Computed values

ordered Cd₀.₇₅Zn₀.₂₅Te (space group R3m) by DFT-PBEsol → formation energy from the elements -0.4 eV atom⁻¹
MoH3F3 (space group R3m), at 12 GPa by HSE06+D3 → computed lowest direct bandgap 4.817 eV, direction-averaged hole mass mh (harmonic mean) 1.505 m_e
C26H16S2 (space group P2/c) by r²SCAN+D3(BJ) → unit cell dimension a 19.05 Å, lattice parameter b 6.179 Å, c-axis lattice parameter 7.780 Å, density 1.454 g/cm^3, average nearest-neighbour interatomic distance 1.184 Å, cell angle beta (conventional cell) 101.7 degrees [expt.: a = 18.924, b = 6.293, c = 7.916 Å (single crystal, 173 K, single-crystal X-ray diffraction, on the paper's own axes)]
Cu₂In (space group I4/mmm) by DFT (r2SCAN) → density of states N(E) averaged over approximately EF ± 0.2 eV 0.214 states/eV per atom, average Fermi velocity 12.54 10⁵ m/s, total energy with respect to the P63/mmc structure -34.58 meV per atom
Al₂GaS₃ (space group C2/m) by revM06 → computed band-gap energy 4.0 eV
AgCuHgSnTe₄ (space group I4̄), +3% uniaxial strain along [100] by DFT (r2SCAN) → E(ε) − E(0) 2.543 meV per atom, uniaxial stress σ (positive in tension) 0.902 GPa
CsTlLi₂Br₄ (space group I4̄2m) by DFT (r2SCAN) → V/N 34 Å^3/atom
Cu₃As₂O₈ (space group P1̄), -2.25% uniaxial strain along [100] by hybrid DFT (HSE06) (remark: not the ground state) → V/N 12 Å^3/atom [expt.: unstrained Cu3As2O8 (P21/c): volume 11.89 Å³/atom (diffraction)]
FeIr₃ (space group Pm3̄m) by r²SCAN+SOC → net magnetic moment μ 0.9 Bohr magnetons per atom
NbAg4 (space group I4/m) by TPSS → computed band-gap energy 0.0 eV
Nb₃Se (space group Pm3̄n) by DFT (r2SCAN) → formation energy from the elements -0.2 eV atom⁻¹
Sr₅Ag (space group P4/mmm) by DFT (LDA) → K0 25 GPa
Al₇PSb₆ (space group I4̄m2), +1.5% uniaxial strain along [100] by hybrid DFT (HSE06) → c-axis lattice parameter 42.15 Å, density 4.008 g/cm^3, average nearest-neighbour interatomic distance 2.618 Å, shortest P nearest-neighbour distance 2.473 Å, maximum distance from P to its first-shell neighbors 2.491 Å, average transverse strain -0.379 %
wurtzite lithium bromide, at 4.5 GPa by WC → direction-averaged hole mass mh (harmonic mean) 0.871 m_e
TiSe2 (space group R-3m), +1.6% biaxial strain in the (0001) plane by SOGGA (remark: doubtful: the average over energy may be far from the value at the Fermi level itself, and can even change the other way) → density of states N(E) averaged over approximately EF ± 0.2 eV 0.310 states/eV per atom
TaMo₃S₂Se₄Te₂ (space group P3m1) by r²SCAN+D3(BJ) → density of states N(E) averaged over approximately EF ± 0.4 eV 0.274 states/eV per atom
LaScAl₂O₆ (space group P3̄m1) by DFT (r2SCAN) → unit cell dimension a 3.449 Å, c-axis lattice parameter 11.50 Å, density 4.680 g/cm^3, average nearest-neighbour interatomic distance 1.931 Å, shortest Sc nearest-neighbour distance 2.184 Å, maximum distance from Sc to its first-shell neighbors 2.184 Å
NbPt₂Al₃ (space group P4/mmm) by hybrid DFT (HSE06) → density of states N(E) averaged over approximately EF ± 0.2 eV 0.276 states/eV per atom
Be₃ZnS₂Te₂ (space group P3m1) by SevenNet-0 (machine-learned potential) → lowest optical phonon frequency at Γ (imaginary shown as negative) 37.63 cm^-1
SrCaPd₂Sn₄Si₂ (space group C2), on the lattice of SrCaPd2Ga4Si2 by hybrid DFT (HSE06) → density of states N(E) averaged over approximately EF ± 0.2 eV 0.317 states/eV per atom
chalcopyrite magnesium silicon arsenide, -3% biaxial strain in the (100) plane by SevenNet-0 (machine-learned potential) → E(ε) − E(0) 8.659 meV per atom, mean in-plane stress σ∥ (positive = tensile) -1.894 GPa
HfNi₂Si₂ (space group I4/mmm), -1% uniaxial strain along [110] by DFT-PBEsol → V/N 13 Å^3/atom
SeOCl₂ (space group P2₁/m), at 1 GPa by BLYP+D3 → computed lowest direct bandgap 2.084 eV
KGaGeO4 (space group C2) by vdW-DF2 (remark: doubtful: it includes the strain energy of another functional's geometry) → formation energy from the elements -1.9 eV atom⁻¹